formula; symmetry; case; theory; result; experimental value
SnSi₂C₃; Cmc2₁; -; GW (G₀W₀@PBE); calculated E_gap 3.22 eV; -
ordered In₀.₅Al₀.₅As₀.₅Sb₀.₅; Pmm2; biaxially strained by -1.2% in the (001) plane; DFT-PBE; "E_strain 2.286 meV atom⁻¹; half-trace of the in-plane stress tensor (compression negative) -0.942 GPa"; -
MgFeO3; R-3; -1% biaxial strain in the (0001) plane; DFT-PBE; net magnetization 0.40 μB/atom; -
tetragonal hafnium oxide; -; biaxially strained by +2% in the (001) plane; WC; calculated minimum vertical band gap 4.273 eV; unstrained HfO2 (monoclinic, P21/c): smallest direct gap 5.61 eV (powder, 300 K, diffuse reflectance)